Simulation summary

At the HSE level, CdIn2SnSe4 (space group I-42m) shows a calculated bandgap energy of 0.25 eV.
According to r2SCAN linear response, mean field, Mn$_{2}$BaO$_{3}$ (space group #71) (transition: Néel) has a molecular-field Néel point from a linear-response calculation of 433 K.
At the r²SCAN level, Ni(CN)Cl (space group Cmce) shows a heat of formation of -0.13 eV per atom.
At the HSE06+D3 level, Nb$_{3}$TeI$_{7}$ (space group #156) shows a calculated minimum direct band gap of 1.12 eV, a ρ$_{calc}$ of 6.56 g/cm^3 and an energy relative to the most stable decomposition products of -34 meV atom⁻¹.
According to HSE, La$_{2}$LiNaS$_{4}$ (space group #166) has a calculated bandgap energy of 3.13 eV.
According to r2SCAN+rVV10, GaCaSiH (space group #156) has a ρ$_{calc}$ of 3.43 g/cm^3, an energy relative to the most stable decomposition products of 14 meV atom⁻¹ and a cohesive energy (E$_{coh}$) of 3.58 eV per atom.
According to r2SCAN+rVV10, rhombohedral K4ZnP2 (space group No. 166) has a cell volume per atom of 33.5 A^3/atom. As measured, K4ZnP2 (R-3m) has a volume of 34.53 Å³/atom (diffraction).
At the optB86b-vdW level, SiF$_{4}$ (space group #217) shows a heat of formation of -3.20 eV per atom.